Computed values

Calculations on rhombohedral Ir4As4TeSe3 (space group R3) with vdW-DF2 yield a mean atomic volume of 20.9 Å³/atom. Calculations on triclinic Zn7Ga3 (space group P-1) with DFT (PBEsol) yield a mean atomic volume of 15.2 Å³/atom. With MACE-MPA-0 (machine-learned potential), we obtain for Mg3La3PdIn2 (space group P-62m) a mean atomic volume of 27.4 Å³/atom. Calculations on BaSrHf2O6 (space group Pm) with hybrid DFT (HSE06) yield a mean atomic volume of 21.2 Å³/atom. Calculations on trigonal Co5Pd (space group P-3m1) with PET-OMat-S (machine-learned potential) yield a mean atomic volume of 11.8 Å³/atom. Calculations on tetragonal Sc4AsSe3 (space group I4/mmm) with PET-OMat-S (machine-learned potential) yield a mean atomic volume of 20.6 Å³/atom. Calculations on monoclinic SnGe3Se8 (space group C2) with DFT (PBEsol) yield a mean atomic volume of 27.9 Å³/atom. With DFT (r2SCAN), we obtain for Co (space group Fm-3m) a mean atomic volume of 10.8 Å³/atom. Experimentally, it has a volume of 11.13 Å³/atom (diffraction). Calculations on Co3CuNi4 (space group P2/m) with SevenNet-l3i5 (machine-learned potential) yield a mean atomic volume of 10.9 Å³/atom. Calculations on tetragonal ZnAl2SiAs4 (space group I-42m) with DFT (LDA) yield a mean atomic volume of 21.6 Å³/atom. With DFT (LDA), we obtain for tetragonal Ba4Bi2S (space group I4/mmm) a mean atomic volume of 41.8 Å³/atom. With r2SCAN+SOC, we obtain for tetragonal VRh8 (space group I4/mmm) a mean atomic volume of 13.6 Å³/atom. With DFT (r2SCAN), we obtain for Sr2MgSb2 (space group Cmc21) a mean atomic volume of 34.3 Å³/atom. Calculations on tetragonal Pd8TeS (space group P-4) with hybrid DFT (HSE06) yield a mean atomic volume of 15.9 Å³/atom. With SevenNet-0 (machine-learned potential), we obtain for hexagonal La2O3 a mean atomic volume of 16.6 Å³/atom. Experiment gives La2O3 (Ia-3) a volume of 18.62 Å³/atom (diffraction). With MACE-MPA-0 (machine-learned potential), we obtain for MnP-type NiSi a mean atomic volume of 12.1 Å³/atom. Measurements on NiSi (Pnma) find a volume of 12.09 Å³/atom (diffraction).